Crystal & Symmetry & Case & Functional & Remark & Maximum zone-center phonon frequency (no LO-TO splitting) [1/cm] & experimental value \\
\hline
V-Mo compound V$_{3}$Mo$_{2}$ & R-3m & -1.5% uniaxial strain along [0001] & PET-OMat-S (machine-learned potential) & without LO-TO splitting & 262 & - \\
Ta-Ti-Mn compound TaTiMn & Imma & - & PBEsol & doubtful: it relaxed to a cell whose proportions differ from the given one's by over 8%; without LO-TO splitting & 420 & - \\
Cd3 Mg2 S3 Te2 & R3m & +1.6% uniaxial strain along [11-20] & PET-OMat-S+D3(BJ) (machine-learned potential) & without LO-TO splitting & 369 & - \\
Al2STe2 & Imm2 & - & HISS & without LO-TO splitting & 489 & - \\
Sb2SSeTe & P21/m & - & r²SCAN+D3(BJ) & without LO-TO splitting & 266 & - \\
H2 I1 La1 & R-3m & +1.5% shear strain between [11-20] and [1-100] & rVV10 & without LO-TO splitting & 1033 & - \\
ruthenium aluminum silicide Ru$_{4}$Al$_{3}$Si & Pmmm & - & HSE06 & without LO-TO splitting & 367 & - \\
KGdTe2 & R-3m & +0.8% uniaxial strain along [0001] & PBEsol & without LO-TO splitting & 146 & - \\
Br1 Cl5 Cs1 Ge1 Tl1 & Imm2 & - & PBEsol & without LO-TO splitting & 297 & - \\
Pt2CoNi & C2/m & - & PBEsol & without LO-TO splitting & 256 & - \\
Ti-Pd-Zn-Al compound TiPdZnAl & F-43m & - & PBEsol & without LO-TO splitting & 262 & - \\
Cu2 Gd2 Ge1 Sn1 & P-6m2 & - & HSE06 & without LO-TO splitting & 223 & - \\
Ta-Zn-Al compound Ta$_{2}$ZnAl & Amm2 & +2% biaxial strain in the (001) plane & r²SCAN & without LO-TO splitting & 369 & - \\
indium gallium aluminum arsenide In$_{3}$GaAl$_{2}$As$_{6}$ & P3m1 & - & MACE-MPA-0 (machine-learned potential) & without LO-TO splitting & 337 & - \\
ZnHOF & Pmn21 & - & r²SCAN & without LO-TO splitting & 3535 & - \\
Au1 F1 S1 Sr1 & P4/nmm & - & r²SCAN & without LO-TO splitting & 310 & - \\
Cd2 Se1 Te3 Zn2 & P3m1 & - & PBEsol & without LO-TO splitting & 194 & - \\
Zr3N2 & R-3m & -2.4% uniaxial strain along [1-100] & PET-MAD-S 1.6 (machine-learned potential) & without LO-TO splitting & 482 & - \\
yttrium aluminum silicide Y$_{2}$AlSi$_{2}$ & Immm & +1% biaxial strain in the (001) plane, other dimensions held & PBEsol & without LO-TO splitting & 360 & - \\
Ba1 Mg2 S2 Se1 & Immm & +1.5% uniaxial strain along [001] & PBEsol & without LO-TO splitting & 289 & - \\
indium tungsten oxide In$_{6}$WO$_{12}$ & R-3 & +3% biaxial strain in the (0001) plane & r²SCAN & without LO-TO splitting & 815 & - \\
O4 Si1 Sr2 & P2$_{1}$/m & - & PBEsol & without LO-TO splitting & 898 & - \\
scandium hafnium tantalum oxide Sc$_{2}$HfTaO & P4/mmm & - & CHGNet 0.3.0 (machine-learned potential) & without LO-TO splitting & 174 & - \\
lithium oxide LiO & C2/m & - & PBEsol & without LO-TO splitting & 880 & LiO (P63/mmc): highest zone-centre phonon 790 cm⁻¹ (powder, Raman) \\